Simulation summary

[r2SCAN] rocksalt SrO, -1.2% biaxial strain in the (110) plane (remark: without LO-TO splitting): highest zone-center phonon frequency = 243 cm-1; vs experiment: unstrained SrO (Fm-3m): highest zone-centre phonon = 224.2 cm⁻¹ (TO mode)
[BLYP+D3] tetragonal Rb₂K₂OBr₂ in I4/mmm (remark: doubtful): hole mass (harmonic mean over directions) = 1.680 m_e
[vdW-DF-cx] hexagonal Zr₆PtAl₂ in P-62m: density of states within about 0.2 eV of the Fermi level = 1.101 states/eV per atom
[BLYP] orthorhombic GaAsO₄ in Cmmm, on the lattice of AlAsO4: mean electronic relative permittivity = 4.093, long-wavelength refractive index (mean over directions) = 2.023
[DD-RSH-CAM] wurtzite CdSe in P6₃mc, -0.5% biaxial strain in the (11-20) plane: computed band gap = 1.72 eV; vs experiment: unstrained CdSe (α, P63mc): band gap = 1.74 eV (298 K)
[PBEsol] In2GaAlAs4 in Pm: volume = 25.4 Å³/atom
[HSE06] cubic ZrV₄W in F-43m, at 3 GPa: density of states within about 0.2 eV of the Fermi level = 1.056 states/eV per atom
[PET-OMat-S (machine-learned potential)] Re3Ga in Fm-3m: formation energy = 0.24 eV/atom
[LDA] Cu2NiO2 in P-3m1: net magnetic moment = 0.19 μB/atom
[TM] rhombohedral CaAgSCl in R-3m: computed band gap = 1.88 eV
[MACE-MPA-0 (machine-learned potential)] monoclinic Ta₂Li in P2₁/m: bulk modulus = 60 GPa
[SevenNet-l3i5 (machine-learned potential)] rhombohedral InAl₄N₂P₃ in R3m, +3% biaxial strain in the (10-10) plane, other dimensions held (remark: without LO-TO splitting): highest zone-center phonon frequency = 638 cm-1
[r2SCAN] orthorhombic Pb₇C₃ in Imm2 (remark: without LO-TO splitting): highest zone-center phonon frequency = 510 cm-1
[PBEsol] rhombohedral Li₄NCl in R-3m, -0.5% biaxial strain in the (0001) plane: mean electron effective mass = 0.42 m_e
[PET-OMAD-S+D3(BJ) (machine-learned potential)] SrTiO3 in Imma: volume = 11.5 Å³/atom; vs experiment: SrTiO3 (Pm-3m): volume = 11.91 Å³/atom (diffraction)
[PET-OMAD-S (machine-learned potential)] orthorhombic CaCl₂ in Pnnm: formation energy = -2.45 eV/atom; vs experiment: formation enthalpy = -795.7 kJ/mol (298 K, experimental value from the JANAF tables)
[PBEsol] tetragonal CrNi₂Pd in P4/mmm: lattice constant a = 3.640 Å, lattice constant c = 3.586 Å, density = 9.639 g/cm³, mean distance to the nearest neighbour = 2.555 Å, mean distance from Ni to its 12 nearest neighbours = 2.561 Å
[HSE06] rhombohedral Ti₂CoAl₃ in R-3m, at 8 GPa (remark: without LO-TO splitting): highest zone-center phonon frequency = 586 cm-1
[PET-OMAD-S (machine-learned potential)] cubic Sc₄Se₃S in Pm-3m (remark: without LO-TO splitting): highest zone-center phonon frequency = 268 cm-1
[OFR2] trigonal ScAlN₂ in P3m1, -0.75% uniaxial strain along [11-20]: energy relative to the unstrained cell = 0.397 meV/atom, uniaxial stress, positive in tension = -1.356 GPa
[r²SCAN+rVV10] cubic TiO₂ in Fd-3m: computed band gap = 3.80 eV; vs experiment: TiO2 (TiO2(B)): band gap = 3.0 eV (n-type)
[B3PW91] tetragonal NaMgTlF₄ in I4mm: computed smallest direct gap = 5.254 eV
[MACE-MPA-0+D3(BJ) (machine-learned potential)] orthorhombic TiSiO₄ in Pmc2₁: shear modulus (Hill average) = 38.41 GPa, Young's modulus (Hill average) = 76.04 GPa, Poisson's ratio (Hill average) = -0.010, longitudinal speed of sound in a polycrystal = 5.017 km/s, transverse speed of sound in a polycrystal = 3.565 km/s, elastic Debye temperature = 491.4 K
[PBEsol] monoclinic Ti₂Pt₃ in C2/m (remark: without LO-TO splitting): highest zone-center phonon frequency = 285 cm-1